First-principles data

| formula | space group | system | method | remark | result | measured |
|---|---|---|---|---|---|---|
| Li4Sr3Mg2Sb2S4 | P-3m1 | - | r²SCAN+rVV10 | - | bulk modulus B0 43 GPa | - |
| (2 0 -1) Zr3NiSi3 surface | #12 | no spin | r²SCAN | - | surface energy γ 1.97 J/m^2 | - |
| (0 0 1) Li4SrO surface | #129 | - | r²SCAN | - | r²SCAN adsorption energy E_ads of molecularly adsorbed NH3 -0.52 eV | - |
| Ta3Sn | #129 | - | r²SCAN | - | magnetization M 0.00 μB per atom | - |
| Ta2Co3IrGa2 | #115 | - | r²SCAN | - | V/N 13.7 Å^3/atom | - |
| Re2Al | #139 | interstitial H | r²SCAN | - | H binding energy (one added atom) -0.71 eV; V(host + one H atom) − V(host) 3.0 Å^3; ΔM_tot of the cell on adding one H atom 0.00 μ_B | - |
| Bi5Se8 | R-3m | - | r²SCAN+rVV10 | the magnetic order is undecided | magnetization M 0.02 μB per atom | - |
| YCuO2 | P21/m | - | r²SCAN+U | - | average surface energy γ_avg of the Wulff particle 0.69 J/m^2; dominant facet family's share of the equilibrium crystal shape (ECS) area 56 %; ECS flatness 2.36; elongation of the crystal's equilibrium form 1.47; particle sphericity from the Wulff construction 0.75; formation energy of a 5 nm nanoparticle -2.514 eV per atom | - |
| CoSbTe | #31 | - | r²SCAN | - | elastic shear modulus 72 GPa; Young's modulus 174 GPa | - |
| BeSi4O9 | #77 | - | r²SCAN | - | density ρ 2.51 g/cm³; ΔE vs. competing phases 111 meV per atom; cohesive energy (E_coh) 6.34 eV per atom | - |
| CuIn4SbF20 | P-1 | - | HSE06+D3 | the magnetic order is undecided | magnetization M 0.00 μB per atom | - |
| ThMo4Ge2 | Pnnm | - | r²SCAN | - | bulk modulus B0 177 GPa | - |
| TiTa3Ni12 | #123 | - | r²SCAN | - | bulk modulus B0 235 GPa | - |
| TiNb2Al3 | #123 | - | r²SCAN | - | heat of formation -0.39 eV per atom | - |
| gamma-AlO(OH) | #36 | - | r²SCAN | - | magnetization M 0.00 μB per atom | - |
| BiCuO2 | C2/c | - | r²SCAN+U+rVV10 | - | density ρ 7.70 g/cm³ | - |
| PdZr8As4Te8 | #166 | - | r²SCAN | - | magnetization M 0.00 μB per atom | - |
| Hg4Ir4O13 | #216 | - | r²SCAN | - | bulk modulus B0 172 GPa | - |
| K6Cu3MnTa2Se4S8 | Fddd | neutral Cu vacancy, Cu-rich | r²SCAN | - | E_f 1.66 eV | - |
| (1 -1 0) KTl3Cr2V2Cl10F2 surface | #1 | - | r²SCAN | - | surface energy γ 0.10 J/m^2 | - |
| BaPd7ClF15 | #6 | - | r²SCAN0 | - | heat of formation -1.90 eV per atom | - |
| SiTe2 | #88 | - | r²SCAN+rVV10 | - | bulk modulus B0 7 GPa | - |
| Na6Ba2SrTe6 | #164 | - | r²SCAN+rVV10 | - | magnetization M 0.00 μB per atom | - |
| (0001) Pd5Pb surface | #164 | slab: large | RPBE | - | ΔE_H (RPBE) -0.51 eV; ΔE_S (RPBE) -0.85 eV; difference in energy of adsorption (H minus S) at the GGA-RPBE level 0.34 eV | - |
| Tl2CdTiTe4 | I-42m | (100) surface | r²SCAN+rVV10 | - | surface energy γ 0.28 J/m^2 | - |
| Ga16RhSn6SbO40 | #1 | - | r²SCANh | - | V/N 11.8 Å^3/atom | - |
| PbO | I4/mmm | - | r²SCAN | - | V/N 28.4 Å^3/atom | PbO (P4/nmm): volume = 19.64 Å³/atom (diffraction) |
| Y5TaWO12 | P-1 | - | r²SCAN | - | magnetization M 0.00 μB per atom | - |
| CuAlSi2O6 | #15 | - | r²SCAN | - | bulk modulus B0 160 GPa | - |
| CsNi8Cu12Te4 | #123 | - | r²SCAN+rVV10 | - | V/N 16.8 Å^3/atom | - |
| AlCrV2O6 | Ibca | - | HSE06 | - | calculated VBM–CBM gap 2.70 eV | - |
| NaCuO2 | #58 | - | r²SCAN+U | - | bulk modulus B0 74 GPa | - |